* Ra<sub>2</sub>TiPoO<sub>6</sub> (R3m): r²SCAN+rVV10 volume 15.3 A^3/atom
* U<sub>2</sub>TaC<sub>3</sub> (P6<sub>3</sub>/mmc): r2SCAN volume 13.4 A^3/atom
* Nd2NiRuO6 (#14): r2SCAN volume 12.0 A^3/atom
* LaAl2Ge2 (R-3m): PBE volume 23.8 A^3/atom; vs measured: LaAl2Ge2 (P-3m1): volume 22.43 Å³/atom (diffraction)
* Ra2AuAs (Fm-3m): r2SCAN volume 34.4 A^3/atom
* MgCoF<sub>6</sub> (P-31c): r²SCAN+U volume 10.8 A^3/atom
* LiInBr<sub>2</sub> (I4/mcm): r²SCAN+rVV10 volume 26.3 A^3/atom
* Hf<sub>3</sub>Pt<sub>3</sub>Sb<sub>4</sub> (I-43d): r2SCAN volume 20.8 A^3/atom
* HgIn<sub>2</sub>Te<sub>4</sub> (I-42m): HSEsol volume 34.2 A^3/atom; vs measured: HgIn2Te4 (I-4): volume 33.81 Å³/atom (diffraction)
* U<sub>2</sub>BN<sub>2</sub> (I4/mmm): r2SCAN volume 12.5 A^3/atom
* Na<sub>3</sub>LaBr<sub>6</sub> (P2<sub>1</sub>/c): r²SCAN+rVV10 volume 28.5 A^3/atom
* Rb<sub>2</sub>PbBr<sub>2</sub>Cl<sub>4</sub> (I4/mmm): r²SCAN+rVV10 volume 30.7 A^3/atom